Calculated properties

Crystal  Space group  Case  Functional  Remark  Result  measured
hexagonal N₃NbTa₂  P6̄m2  -  DFT (PBE)  -  E_f -1.15 eV per atom  -
HfSi5N8  F-43m  -  GFN1-xTB (tight binding)  -  G_Hill 108.1 GPa; VRH-averaged elastic modulus E 276.4 GPa; elastic stiffness c11 335.4 GPa; elastic stiffness c12 143.4 GPa; elastic stiffness c44 117.1 GPa  -
cristobalite-type GeO₂  P4₁2₁2  -  r2SCAN+SOC  -  calculated Eg 4.20 eV  GeO2 (rutile, P42/mnm): band gap = 4.68 eV
HfZr2C2N  P3m1  -  PW91  -  N(E) within ~0.2 eV of EF 0.170 states/eV per atom  -
rhombohedral GeSi₇  R3m  -1.5% biaxial strain in the (0001) plane  DFT (PBEsol)  doubtful: the gap is so narrow that the bands may be inverted  hole eff. mass (directional harmonic avg.) 0.206 m_0  -
monoclinic GaIn₂N₃  Cm  -0.5% biaxial strain in the (010) plane  DFT (PBEsol)  -  average volume per atom 13.9 Å³/atom  -
monoclinic AsCdTe₃  C2/m  on the lattice of CdPTe3  optB88-vdW  doubtful  N(E) within ~0.2 eV of EF 0.303 states/eV per atom  -
4H-Ag  P6₃/mmc  started as P63/mmc  SCC-DFTB (tight binding)  -  average volume per atom 19.3 Å³/atom  volume = 18.04 Å³/atom (diffraction)
tetragonal AgNb  P4/mmm  -3% biaxial strain in the (001) plane  DFT (PBEsol)  -  N(E) within ~0.2 eV of EF 0.761 states/eV per atom; mean Fermi velocity ⟨vF⟩ 6.111 10⁵ m/s; E_strain 27.81 meV/atom; direction-averaged in-plane stress σip (positive for tension) -9.349 GPa  -
orthorhombic H₃MnSn  Cmcm  -  WC  doubtful: it includes the strain energy of another functional's geometry  E_f 0.15 eV per atom  -
monoclinic Si₆TaTiW  P2  +3% uniaxial strain along [001], other dimensions held  DFT (r2SCAN)  -  N(E) within ~0.2 eV of EF 0.326 states/eV per atom; E_strain 13.88 meV/atom; uniaxial stress (tension positive) 10.36 GPa  -
trigonal Al₅As₃GaP₃  P3m1  -  DFT (r2SCAN)  -  lattice constant a 3.941 Å; c-axis lattice parameter 19.31 Å; crystallographic density Dx 3.338 g/cm3; mean NN distance 2.396 Å; minimum first-shell distance around Al 2.369 Å; maximum first-shell Al–neighbour separation r_max 2.455 Å  -
cubic CdO₈Sc₄Zn  F4̄3m  at 20 GPa  DFT (PBEsol)  -  hole eff. mass (directional harmonic avg.) 0.912 m_0  -
hexagonal PW  P6̄m2  -  SCAN  -  E_f -0.33 eV per atom  -
trigonal S₅Se₃W₄  P3m1  -  DFT (PBE)  -  hole eff. mass (directional harmonic avg.) 0.941 m_0  -
tetragonal Ba₂CaO₁₂SrTi₄  I4/mmm  -2% biaxial strain in the (110) plane  DFT (LDA)  -  direction-averaged in-plane stress σip (positive for tension) -8.687 GPa  -
tetragonal O₄TaV  P4̄m2  -  CHGNet 0.3.0 (machine-learned potential)  -  average volume per atom 10.5 Å³/atom  -
In3GaP4  Cm  on the lattice of In3GaAs4  DFT (PBE)  -  mean NN distance 2.582 Å; mean distance between the phosphorus site and the 4 closest atoms 2.634 Å  -
Ga2TeSe  P-6m2  at 8 GPa  PBE+D3(BJ)  -  lattice constant a 3.756 Å; c-axis lattice parameter 15.20 Å; crystallographic density Dx 6.187 g/cm3; mean NN distance 2.439 Å; minimum first-shell distance around Te 2.571 Å; maximum first-shell Te–neighbour separation r_max 2.571 Å  -
monoclinic Fe₂OTi₄  C2/m  -  PET-OMAD-S (machine-learned potential)  -  lowest q = 0 optical phonon frequency ν_opt (minus sign if imaginary) 79.35 1/cm  -
tetragonal CoCuNi  I4mm  -  DFT (PBEsol)  -  aggregate compressional wave velocity VP 5.924 km s⁻¹; polycrystalline transverse sound velocity 3.151 km s⁻¹; Debye temperature from elastic wave velocities 475.6 K  -
tetragonal FeMnPd₂  I4̄m2  -  r2SCAN+rVV10  -  total magnetic moment per atom 0.19 μB per atom  -
rhombohedral C₄GeSn₅  R3m  at 2.5 GPa  AM05  -  N(E) within ~0.2 eV of EF 0.173 states/eV per atom  -
BiAlO3  R3m  -  DFT (r2SCAN)  doubtful  maximum first-shell O–neighbour separation r_max 1.977 Å  -
rhombohedral CGa₄  R3̄m  -0.5% biaxial strain in the (0001) plane  DFT (r2SCAN)  -  N(E) within ~0.4 eV of EF 0.198 states/eV per atom; E_strain 0.397 meV/atom; direction-averaged in-plane stress σip (positive for tension) -0.678 GPa  -
monoclinic H₂KNaO₂  Pm  -  PBE+D3  -  average volume per atom 13.0 Å³/atom  -
trigonal Cu₂GaInO₄  P3̄m1  +2% uniaxial strain along [0001]  DFT (PBEsol)  -  electron effective mass m* 0.44 m_0  -
tetragonal AlGaP₂  P4̄m2  -1.5% uniaxial strain along [100]  DFT (PBEsol)  -  lowest q = 0 optical phonon frequency ν_opt (minus sign if imaginary) 114.7 1/cm; ⟨ε∞⟩ 9.434  -
orthorhombic Ga₄STe₃  Cmmm  -  PET-OMAD-S (machine-learned potential)  -  lowest q = 0 optical phonon frequency ν_opt (minus sign if imaginary) -46.72 1/cm  -
B3 AlAs  -  +1.5% uniaxial strain along [111], other dimensions held  GW (G0W0 from PBE)  -  calculated direct band gap 2.767 eV  unstrained AlAs (zincblende, F-43m): smallest direct gap = 2.95 eV (300 K)
tetragonal AuCl₂Li  P4/mmm  -  DFT (PBEsol)  -  hole eff. mass (directional harmonic avg.) 0.836 m_0  -
orthorhombic BrCaMnSb  Pmm2  -  MACE-MPA-0 (machine-learned potential)  not the ground state  lowest q = 0 optical phonon frequency ν_opt (minus sign if imaginary) 40.67 1/cm  -